Simulation summary

Task: estimate the DFT-PBEsol result for GeS$_{2}$ (germanium(IV) sulfide) (space group #122) (at the lattice parameters of GeSe$_{2}$).
Answer: computed min. direct gap 2.479 eV

When InNb3 (Pm-3n) is measured, the volume is 18.64 Å³/atom (diffraction).
Task: estimate the DFT-r2SCAN result for InNb$_{3}$ (space group #223).
Answer: mean atomic volume 18.7 Å³/atom

Experiment gives CuInO2 (R-3m) at ambient pressure a volume of 13.60 Å³/atom (diffraction).
Q: What does PET-OMAD-S (machine-learned potential) give for delafossite CuInO2 (space group R-3m) (at 3 GPa)?
A: The mean atomic volume is 13.3 Å³/atom.

In the lab, YAg (Pm-3m) shows a band gap of 0 eV (B2 (CsCl type), a metal, no gap).
Task: estimate the r2SCAN+rVV10 result for YAg (space group Pm-3m).
Answer: computed energy gap 0.00 eV

In the lab, unstrained MgO (Fm-3m) shows a band gap of 7.7 eV (direct, optical).
Task: estimate the GW (G0W0 from PBE) result for MgO (space group Fm-3m) (+6.75% shear strain between [001] and [110]).
Answer: computed energy gap 6.83 eV

Task: estimate the DFT-PBEsol result for SnGeSSe (space group #160).
Answer: ΔE$_{f}$ -0.35 eV/atom

Experiment gives unstrained AlPt (P213) a band gap of 0 eV (a metal, no gap).
Q: What does DFT-PBEsol give for AlPt (space group #141) (at the lattice parameters of PtCu)?
A: The computed energy gap is 0.00 eV.

Experimentally, NbP (I41md) has a band gap of 0 eV (a metal, no gap).
Q: What does vdW-DF-C09 give for NbP (niobium monophosphide) (space group #187)?
A: The computed energy gap is 0.00 eV.

Q: What does WC give for RhNiTi2 (space group P4/mmm) (on the lattice of RhNiAl2)?
A: The DOS near E$_{F}$ (about ±0.2 eV) is 1.183 states/eV per atom.

Q: What does DFT-PBE give for alpha-Zr (space group P63/mmc) (remark: without LO-TO splitting)?
A: The highest Γ-point phonon frequency is 152 1/cm.

Q: What does DFT-PBE give for SnCd$_{3}$Te$_{4}$ (space group #123)?
A: The DOS near E$_{F}$ (about ±0.2 eV) is 0.286 states/eV per atom.

Q: What does DFT-PBEsol give for hcp cadmium metal (remark: doubtful)?
A: The Fermi-surface average of v$_{F}$ is 13.41 10⁵ m/s.